We ran GGA-PBEsol on Na6VWO8 (space group P2) and found that its largest on-site spin moment is 0.667 μ_B.

Experimentally, LiNbO3 (R3c) has a smallest direct gap of 3.9 eV (single crystal, 298 K, direct transition). We ran HSE06@PBE on lithium niobate (LiNbO₃) (space group Pm-3m) and found that its calculated smallest valence-to-conduction band gap at the same k-point is 4.382 eV.

When a 2D form of molybdenum disulfide (MoS₂) is calculated with GGA-PBE, the EA is 4.25 eV.

When Au1 Pd1 (space group R-3m) (under uniaxial strain of +2.4% in the [1-100] direction) is calculated with PET-OMAD-S (machine-learned potential), the strain energy Es is 3.064 meV atom⁻¹ and the uniaxial stress (tension positive) is 2.590 GPa.

When a 2D form of As2 S3 Sb2 Te3 is calculated with HSEsol, the calculated band gap is 0.56 eV.

We ran r²SCAN on Al2 N3 Y1 (space group P-3m1) and found that its elastic stiffness coefficient c33 is 527.1 GPa, its elastic stiffness coefficient c44 is 132.9 GPa, its Poisson's ratio (Voigt–Reuss–Hill average) is 0.256, its longitudinal wave velocity of the polycrystalline aggregate is 8.852 km s⁻¹, its aggregate shear-wave velocity VS is 5.072 km s⁻¹ and its θD from the mean sound velocity is 770.1 K.

We ran WC on Ir1 Mo1 (space group P-3m1) and found that its density of electronic states g(E) within roughly 0.2 eV on either side of the Fermi level is 0.955 states/eV per atom.

We ran GGA-PBEsol on CoCu3 (space group Cmmm) (+3% uniaxial strain along [100]) and found that its net spin moment is 0.33 Bohr magnetons per atom.

We ran PBE+U on Fe1 K6 O8 Si2 (space group P-1) and found that its heat of formation is -2.38 eV per atom.

When BaSn3O4 (space group Cm) is calculated with r²SCAN+rVV10, the volume is 18.1 Å³ per atom.

When O6 Sr2 Ti1 Zr1 (space group P4/mmm) is calculated with r²SCAN (remark: doubtful), the harmonic average of the effective mass of holes over crystal directions is 1.317 m0.

We ran r²SCAN on As4 Mg3 Zn3 (space group P-42m) (with the lattice vectors of Cd₃Zn₃As₄) and found that its mean distance to the closest neighbouring atom is 2.627 Å and its mean distance d_avg of the 8 nearest atoms from the Mg site is 2.883 Å.

When C1 N1 Ni8 (space group Fm-3m) is calculated with GGA-PBE, the density of electronic states g(E) within roughly 0.2 eV on either side of the Fermi level is 1.586 states/eV per atom, the spin polarization near the Fermi level is -45.23 % and the largest on-site spin moment is 0.689 μ_B.

We ran GGA-PBEsol on Fe2CoPd (space group P4/mmm) (-3.6% uniaxial strain along [001], other dimensions held) and found that its mean distance to the closest neighbouring atom is 2.442 Å, its shortest center-to-vertex distance in the Fe coordination polyhedron is 2.388 Å and its longest Fe–neighbour distance in the first coordination sphere is 2.882 Å.

When Hf3 Ni2 Si3 (space group Cmcm) (biaxially strained by +3.6% in the (100) plane) is calculated with PET-MAD-S 1.6 (machine-learned potential), the strain energy Es is 26.46 meV atom⁻¹ and the average of the two in-plane principal stresses (tension taken as positive) is 7.564 GPa.

We ran PET-OMAD-S (machine-learned potential) on Sn2HfGeAs4 (space group Cm) and found that its heat of formation is 0.05 eV per atom.

When Cd1 Mg5 Sb4 (space group P-42m) is calculated with SevenNet-0 (machine-learned potential) (remark: without LO-TO splitting), the highest optical phonon frequency at Γ is 250 1/cm.

When As4 Ca1 Co4 Sr1 (space group C2/m) is calculated with SevenNet-0 (machine-learned potential), the incompressibility is 73 GPa.

When Fe2 Ni3 Pt3 (space group Pmm2) is calculated with GGA-PBE, the net spin moment is 1.17 Bohr magnetons per atom.

In the lab, CdTe (F-43m) shows a volume of 34.01 Å³/atom (diffraction). When hexagonal cadmium telluride is calculated with DFT-LDA, the volume is 32.6 Å³ per atom.

We ran GGA-PBEsol on S3 Se1 Te2 Zn6 (space group P3m1) (biaxially strained by -1.6% in the (0001) plane) and found that its strain energy Es is 5.134 meV atom⁻¹ and its average of the two in-plane principal stresses (tension taken as positive) is -2.147 GPa.

We ran WC on ZnGa2 (space group Fm-3m) and found that its volume is 17.8 Å³ per atom.

We ran GGA-PBE on Ag2 Se4 Si1 Zn1 (space group P1) and found that its energy relative to the ordered I-4 structure is 33.46 meV atom⁻¹.

We ran MACE-MPA-0 (machine-learned potential) on N8 Ti7 Zr1 (space group P2/m) (under uniaxial strain of +1.2% in the [001] direction) and found that its volume is 10.0 Å³ per atom.